When tetragonal Ti4Pb (I4/m, no. 87) is calculated with r²SCAN, the formation energy is -0.1 eV per atom. When Ti4Pb (alloy, P63/mmc) is measured, the formation enthalpy is -83 kJ/mol (high-temperature direct synthesis calorimetry).
We ran r²SCAN on the (11-21) surface of ZrCoSn (P-62m) (remark: on the ZrCo side of (11−21), next to Co and Zr) and found that its energy of NH3's fragments side by side in r2SCAN is -1.95 eV.
When the hexagonal Sr2Pd12Ga7 (21-31) surface (P-6, no. 174) is calculated with r²SCAN, the surface energy is 1.2 J/m².
When monoclinic SrMg9Ga3 (C2/m, no. 12) is calculated with r²SCAN, the formation energy is -0.1 eV per atom.